DFT results

Formula; Space group; Case; Theory; Remark; Result; experiment
Co₄TaNb₂TiSi₄; Pmm2, orthorhombic; -; DFT-r2SCAN; doubtful: it includes the strain energy of another functional's geometry; energy of formation -0.26 eV/atom; -
Ru₅V₄Zr; P4/mmm, tetragonal; (110) facet, 4.2-Å-thick slab; r²SCAN+D3(BJ); -; surface energy 2.84 J/m2; -
Ru₃VTe₆; R3̄, rhombohedral; -; DFT-HSE06; -; density of states within about 0.4 eV of the Fermi level 0.277 states/eV per atom; -
CsPdBr3; C2/c; (110) surface, 19.0 Å film; LDA (VWN); doubtful: it includes the strain energy of another functional's geometry; surface energy 0.16 J/m2; -
MgMnBi2S4Cl2; C2/m; -; DFT-PBEsol; not the ground state; energy of formation -0.87 eV/atom; -
Sn₂HfS₃Se₃; R3, rhombohedral; 2D sheet, 1L nanosheet; HSE06+D3; -; cleavage energy 0.21 J/m2; -
AlNbCN; P3m1; -; HSEsol; -; density of states within about 0.4 eV of the Fermi level 0.121 states/eV per atom; -
AlN; Fm-3m; -; DSH; -; "calculated widest gap near the Fermi level 6.597 eV; calculated gap between filled and empty levels 6.597 eV"; AlN (phase not stated): band gap 6.2 eV (298 K, second group's measurement, ±0.1 eV, optical absorption)
LaSrPSe; R3m, rhombohedral; neutral antisite strontium on the lanthanum sublattice, 28 atoms per supercell; WC; -; "calculated widest gap near the Fermi level 0.930 eV; calculated gap between filled and empty levels 0.000 eV"; -
YB₂C₂; I4/mcm, tetragonal; (101) facet, 8.5-Å-thick slab; r²SCAN+D3(BJ); -; calculated band gap 0.00 eV; bulk YB2C2 (P4/mbm): band gap 0 eV (a metal, no gap)
AgLiSr₂Te₂F₂; P4̄m2, tetragonal; -; DFT (LDA); doubtful: it includes the strain energy of another functional's geometry; energy of mixing from SrLiTeF and SrAgTeF in the P4/nmm structure -11.37 meV/atom; -
InSbSe₃; P3m1, trigonal; -; N12-SX; -; calculated smallest direct gap 1.058 eV; InSbSe3 (Pnma): band gap 0.92 eV (optical measurement)